First-principles data

According to HSE06+D3, 211 MAX phase vanadium aluminum carbide has a formation energy per atom of -0.62 eV atom⁻¹. In the lab, it shows a formation enthalpy of -188.3 kJ/mol (298 K, from measured equilibrium temperature).
According to BEEF-vdW, Heusler Pd2HfIn has a formation energy per atom of -0.64 eV atom⁻¹.